Calculations on Be3HgTe4 in P-43m (-3% biaxial strain in the (110) plane) with LDA (remark: without LO-TO splitting) yield a highest Γ-point phonon frequency of 519 cm-1.
With r²SCAN, we obtain for HfSnGe2O8 in C2/m (remark: doubtful: two programs disagree under PBEsol) an isotropic average of the lattice thermal conductivity tensor at 300 K of 17.78 W/(m K).
With r²SCAN, we obtain for löllingite (iron diarsenide) (at 2 GPa) a V/N of 15 Å³ per atom. As measured, FeAs2 (Pnnm) at ambient pressure has a volume of 15.24 Å³/atom (diffraction).
With PBE0+SOC, we obtain for PbSn2Te3 in Immm a computed band gap of 0.6 eV.
With HSE06, we obtain for BeCdHg3S5 in No. 160 a computed smallest direct gap of 1.106 eV.
With PBEsol, we obtain for VWAl in No. 107 a θ_D from elastic constants of 421.4 K.
With mTASK, we obtain for Cd2PbZnSTe3 in No. 38 (on the lattice of Cd2HgZnSTe3) an electronic density of states near the Fermi level (within about 0.2 eV) of 0.170 states/eV per atom.
With PBEsol, we obtain for V2PtSi2 in No. 71 (on the lattice of V2NiSi2) a computed band gap of 0.0 eV.
With MACE-MPA-0 (machine-learned potential), we obtain for NaLiBe2Sb2 in No. 164 a VRH shear modulus G of 21.56 GPa, a VRH Young's modulus of 55.88 GPa, a second-order elastic constant C11 of 101.9 GPa, a second-order elastic constant C12 of 31.93 GPa, a second-order elastic constant C13 of 27.36 GPa and a second-order elastic constant C33 of 53.96 GPa.
Calculations on strontium peroxide (SrO2) in No. 63 (-2% uniaxial strain along [100]) with r2SCAN+D4 yield a V/N of 17 Å³ per atom. As measured, unstrained SrO2 (I4/mmm) has a volume of 13.76 Å³/atom (diffraction).
Calculations on CdZn5S4Se2 in P3m1 with LDA yield a V/N of 21 Å³ per atom.
Calculations on strontium aluminate (SrAl2O4) in No. 5 (-0.75% biaxial strain in the (010) plane) with PET-OMat-S (machine-learned potential) yield a V/N of 14 Å³ per atom. Measurements on unstrained SrAl2O4 (P21) find a volume of 13.71 Å³/atom (diffraction).
With PBEsol, we obtain for GaAl2Bi3 in No. 44 a K_0 of 43 GPa.
Calculations on titanium nitride bromide (TiNBr) in No. 166 with r2SCAN+rVV10 yield a computed band gap of 0.8 eV.
With HSE12, we obtain for MgBeSi2P4 in No. 82 a computed band gap of 2.2 eV.
Calculations on L12 TiRh3 (+1.5% uniaxial strain along [111]) with HSE06 yield a lowest q = 0 optical phonon frequency ν_opt (minus sign if imaginary) of 159.4 cm-1.
With r²SCAN, we obtain for Na2CdS2 in No. 156 an isotropic average of the lattice thermal conductivity tensor at 300 K of 1.601 W/(m K), a κ_L (⊥ c, 300 K) of 1.847 W/(m K), a lattice thermal conductivity κ_L along c at 300 K of 1.109 W/(m K) and a mean phonon thermal conductivity κ_ph at 300 K, excluding phonon-isotope scattering of 1.609 W/(m K).
Calculations on Ti2Nb2CN3 in No. 99 with r²SCAN yield an electronic density of states near the Fermi level (within about 0.2 eV) of 0.406 states/eV per atom.
With PBEsol, we obtain for YHf2N3 in No. 164 (+2% uniaxial strain along [0001], other dimensions held) an electronic density of states near the Fermi level (within about 0.2 eV) of 0.257 states/eV per atom, a ΔE vs. the undeformed cell of 6.555 meV/atom and a tension-positive uniaxial stress of 8.415 GPa.
With PET-MAD-S 1.6 (machine-learned potential), we obtain for fluorite-type platinum dialuminide in No. 225 (+3.38% shear strain between [001] and [110]) a lowest q = 0 optical phonon frequency ν_opt (minus sign if imaginary) of 227.3 cm-1.
Calculations on Ba2SiGeO6 in P21 with rigid-ion Morse (force field) yield a V/N of 17 Å³ per atom.
With PBEsol, we obtain for RuCo5 in No. 189 a net magnetization of 1.0 Bohr magnetons per atom.
With r²SCAN, we obtain for Ir2MgGa in No. 225 a λ_ep of 0.124 and a conduction-electron mean free path at 300 K of 39.64 nm.
With PBEsol, we obtain for Ac4SeS3Br4 in I-42m a K_0 of 49 GPa.